r2SCAN0 predicts that fergusonite lanthanum niobate [C2/c, monoclinic] has a formation enthalpy of -3.49 eV per atom. In experiments on As2O3 (P21/c), a = 4.546, b = 13.001 Å (X-ray diffraction, on the paper's own axes). DFT (r2SCAN) gives claudetite (arsenic trioxide) [P2₁/c, monoclinic] a unit cell dimension a of 4.584 Å, a lattice constant b of 13.166 Å, a unit cell dimension c of 6.822 Å and a unit-cell angle β of 127.60 °. optB88-vdW predicts that Pd2HfIn [Fm-3m] has an atomic volume of 17.8 Å^3/atom. rVV10 gives half-Heusler HfCoSb a bulk modulus B of 137 GPa.